First-principles data

## Si$_2$N$_3$H(010) slab (Cmc2$_1$)
r²SCAN results
surface energy: 1.97 J/m2

## MoRu$_2$ (C2/m)
OFR2 results
formation energy: 0.01 eV/atom

## CuGeAsSe (Pca21)
HSE results
calculated band gap: 0.70 eV

## LiSrAsO$_4$ (Pna2$_1$)
r²SCAN results
density: 3.94 g/cm³
cohesive energy: 4.81 eV/atom

## Mn2CoSn (Imm2), (112) surface
r²SCAN results
surface energy: 1.03 J/m2

## Rb4As2S5 (Cc), (110) surface
r²SCAN results
surface energy: 0.19 J/m2

## KGe$_3$As$_3$ (Pnma)
r²SCAN results
electronic permittivity by r2SCAN: 10.24

## Ta3CoAl2C (Fd-3m)
PBEsol+DMFT at 600 K with a fixed double counting, paramagnetic results
paramagnet's gap by DMFT: 0.0 eV
mass enhancement by DMFT: 1.16
electronic heat capacity coefficient γ by DMFT, per formula unit: 8.0 mJ/(mol K²)
largest instantaneous local moment along one axis by DMFT: 1.42 μB
paramagnet's largest lasting local moment along one axis by DMFT: 0.15 μB

## NaCl-type CaTe
diffusion Monte Carlo on cohesion (with LDA's fixed nodes, against r2SCAN) results
correction by diffusion Monte Carlo to the cohesive energy: -0.05 eV per atom

## Mg$_3$TeSe$_2$ (Cc)
r2SCAN+rVV10 results
bulk modulus: 46 GPa

## Pb$_3$CdSe$_4$ (R-3m)
r2SCAN+rVV10 results
density: 8.00 g/cm³
energy above competing phases: 24 meV/atom
cohesive energy: 3.34 eV/atom

## CsHPO3F (P-1)
HSE results
calculated band gap: 7.16 eV

## Fe$_3$Co$_3$Ga$_2$ (Pmmm)
r²SCAN results
density: 8.55 g/cm³
energy above competing phases: 61 meV/atom
cohesive energy: 4.39 eV/atom
states at Fermi level: 0.36 per eV per atom

## CuScSe2 (I-42d)
r2SCAN+rVV10 results
magnetic moment: 0.00 μB/atom

## Y$_5$Ge$_3$ (P6$_3$/mcm)
r²SCAN results
density: 5.46 g/cm³
energy above competing phases: -41 meV/atom
cohesive energy: 4.96 eV/atom
states at Fermi level: 0.49 per eV per atom
measured: density 5.57 g/cm³ (Mn5Si3 type, X-ray diffraction)

## SrPd$_2$Pb$_2$ (C2/m)
r²SCAN results
density: 9.25 g/cm³
energy above competing phases: -15 meV/atom
cohesive energy: 3.68 eV/atom
states at Fermi level: 0.40 per eV per atom

## Pd$_{15}$Cu$_4$Cd(113) slab (P4/mmm)
r²SCAN results
surface energy: 1.60 J/m2

## cubic antiperovskite Ca3GeO (Pm-3m)
r²SCAN results
calculated band gap: 0.24 eV
measured: Ca3GeO (Imma): band gap 0.8 eV (powder, diffuse reflectance)

## LiBH$_3$ (C2/m)
r2SCAN+rVV10 results
formation energy: -0.38 eV/atom

## NaAgGa$_2$O$_4$ (I-4)
HSE results
calculated least direct gap: 2.87 eV
calculated band gap with spin-orbit coupling: 2.41 eV

## Li$_2$HfWO$_6$ (R3)
r²SCAN results
volume: 10.6 Å³/atom

## Nb$_3$AlC$_2$ (P6$_3$/mmc)
r²SCAN results
magnetic moment: 0.00 μB/atom

## Ca$_4$PtO$_6$ (R-3c)
r²SCAN results
magnetic moment: 0.00 μB/atom

## CsCl-type TiZn(110) slab
r²SCAN results
surface energy: 2.08 J/m2

## Ti$_3$W$_2$MoB$_4$ (Amm2)
r²SCAN results
volume: 11.4 Å³/atom

## normal spinel MgAl$_2$O$_4$
HSE results
volume: 9.4 Å³/atom
measured: volume 9.45 Å³/atom (diffraction)

## chalcopyrite ZnSiAs2 (I-42d)
r2SCAN, without spin-orbit coupling, averaged at 300 K, over all directions results
mean hole mass: 0.35 mₑ

## Zr$_5$CuSn$_3$(11-22) slab (P6$_3$/mcm)
r²SCAN results
work function: 3.85 eV

## Gd2Mo3O12 (C2/c), (11-1) surface
r2SCAN+U results
surface energy: 0.51 J/m2

## U2N3 (P-3m1)
r²SCAN results
magnetic moment: 0.60 μB/atom

## ScAsSe (P4/nmm)
G0W0 from HSE06 with spin-orbit coupling results
margin of the class by G0W0: 1.52 eV

## CsCl-type TiCo
r²SCAN results
calculated band gap: 0.00 eV
measured: band gap 0 eV (a metal, no gap)